First-principles data

At the PW91 level, tetragonal Sn3Ge (P-4m2) ((001)-plane biaxial strain: -0.8%) shows a volume of 33 Å3/atom.

At the PET-OMat-S (machine-learned potential) level, NaCl-type InTe (at a pressure of 2 GPa) (remark: without LO-TO splitting) shows a highest optical phonon frequency at Γ of 82 cm⁻¹.

At the PET-OMat-S (machine-learned potential) level, rhombohedral Sn2SeTe (R-3m) (+4.5% strain applied along the [1-100] axis) shows a ΔE vs. the undeformed cell of 6.600 meV atom⁻¹ and a σ (uniaxial, tension positive) of 1.622 GPa.

According to PBE, tetragonal TlInTe2 (I4/mcm) has a volume of 35 Å3/atom. Experimentally, TlInTe2 (I4/mcm) has a volume of 32.28 Å³/atom (diffraction).